crystal & space group & case & method & remark & result & experiment \\
\hline
FeNi2O3 & P-3m1 & - & SevenNet-l3i5 (machine-learned potential) & not the ground state & lowest optical phonon at the zone centre (negative if imaginary) 142.0 cm⁻¹ & - \\
Cd2AsCl & - & nanosheet & DFT-PBEsol & - & computed band gap 0.00 eV & - \\
orthorhombic BiNaTe2 & Fdd2, orthorhombic & - & DFT-PBEsol & - & electron effective mass 0.10 electron masses & - \\
FeSi-type RuSi & - & -2.25% biaxial strain parallel to (001), zero out-of-plane strain & DFT-PBE & - & mean distance to the nearest neighbour 2.382 Å; shortest distance from Ru to its first shell of neighbours 2.382 Å; longest distance from Ru to its first shell of neighbours 2.870 Å & - \\
tetragonal TiHfPb2O6 & P4/mmm, tetragonal & - & TPSS & doubtful: it includes the strain energy of another functional's geometry & formation energy -2.48 eV per atom & - \\
trigonal NbTaTiC3 & P3m1, trigonal & constrained to the VTaNbC3 lattice & DFT-r2SCAN & - & density of states within about 0.2 eV of the Fermi level 0.300 states/eV per atom & - \\
Mn5Ir7B3 & P2/m & - & DFT-PBE & - & volume 12.7 Å³ per atom & - \\
2H-GaP & - & - & PET-OMAD-S (machine-learned potential) & - & elastic constant C44 37.10 GPa; Poisson's ratio (Hill average) 0.259; Vickers hardness (empirical estimate) 6.702 GPa; longitudinal speed of sound in a polycrystal 5.726 km/s; transverse speed of sound in a polycrystal 3.267 km/s; elastic Debye temperature 397.5 K & GaP (F-43m): Poisson's ratio 0.31 (single crystal), Knoop hardness 9.45 GPa (25 g load, varies by ±1550 MPa with indenter orientation), longitudinal speed of sound 6.3 km/s, transverse speed of sound 3.75 km/s; GaP (cubic, F-43m): Debye temperature 445 K (300 K) \\
monoclinic Ge3Si3N8 & Cc, monoclinic & -0.5% biaxial strain parallel to (100) & WC & - & computed band gap 3.41 eV & - \\
monoclinic Ge8S3Se4Te & Pm, monoclinic & - & DFT-PBE & doubtful: it includes the strain energy of another functional's geometry & formation energy -0.21 eV per atom & - \\
D023 Al3Hf & - & +1% biaxial strain parallel to (110) & DFT-PBEsol & - & density of states within about 0.2 eV of the Fermi level 0.281 states/eV per atom; energy relative to the unstrained cell 2.774 meV/atom; mean in-plane stress, positive in tension 2.609 GPa & - \\
Na3VO4 & I-42m & +0.8% biaxial strain in the (001) plane & DFT-PBEsol & - & volume 14.9 Å³ per atom & - \\
VSi2C2Sn & P3m1 & - & MACE-MPA-0 (machine-learned potential) & without LO-TO splitting & highest zone-center phonon 759 cm⁻¹ & - \\
VHfZrNbO8 & I-4 & at 3 GPa & HSEsol & - & computed band gap 2.44 eV & - \\
GeBiSbTe4 & - & sheet, -2% biaxial strain in its plane & PET-OMAD-S (machine-learned potential) & - & lowest optical phonon at the zone centre (negative if imaginary) 30.53 cm⁻¹ & - \\
orthorhombic SnCoCu2S4 & Fmm2, orthorhombic & - & PET-OMat-S (machine-learned potential) & - & formation energy -0.33 eV per atom & - \\
orthorhombic Nb2Sr2O7 & Cmc21, orthorhombic & -0.5% biaxial strain parallel to (100) & DFT-r2SCAN & - & volume 13.8 Å³ per atom & unstrained Nb2Sr2O7 (Cmc21): volume 13.58 Å³/atom (diffraction) \\
orthorhombic TiSnPb2O6 & Pmm2, orthorhombic & +4.5% shear, axes [100] and [001] & DFT-PBE & - & mean distance to the nearest neighbour 2.032 Å; shortest distance from Ti to its first shell of neighbours 1.738 Å; longest distance from Ti to its first shell of neighbours 1.738 Å & - \\
rhombohedral Al2InB2N5 & R3m, rhombohedral & - & DFT-r2SCAN & - & formation energy -0.68 eV per atom & - \\
BaSrZr2O6 & P4/mmm & -0.8% biaxial strain in the (110) plane & DFT-PBE & - & hole mass (harmonic mean over directions) 1.248 m_e; energy relative to the unstrained cell 1.961 meV/atom; mean in-plane stress, positive in tension -2.458 GPa & - \\
cubic TiZr3Se8 & P-43m, cubic & - & DFT-PBEsol & - & lowest optical phonon at the zone centre (negative if imaginary) -41.18 cm⁻¹ & - \\
CdCl2 & - & nanosheet & SevenNet-0 (machine-learned potential) & without LO-TO splitting & highest zone-center phonon 196 cm⁻¹ & - \\
tetragonal TlTe & I4/mcm, tetragonal & +2% biaxial strain parallel to (100) & DFT-PBE & - & lattice constant c 6.324 Å; density 7.879 g/cm³; mean distance to the nearest neighbour 3.296 Å; shortest distance from Tl to its first shell of neighbours 3.488 Å; longest distance from Tl to its first shell of neighbours 3.863 Å; strain normal to the (100) plane -1.735 % & unstrained TlTe (body-centred tetragonal, I4/mcm): a = 12.95, c = 6.175 Å; unstrained TlTe (tetragonal, I4/mcm): density 8.42 g/cm³ \\
monoclinic AlGa2LuO6 & Cm, monoclinic & - & SCAN & - & hole mass (harmonic mean over directions) 0.965 m_e & - \\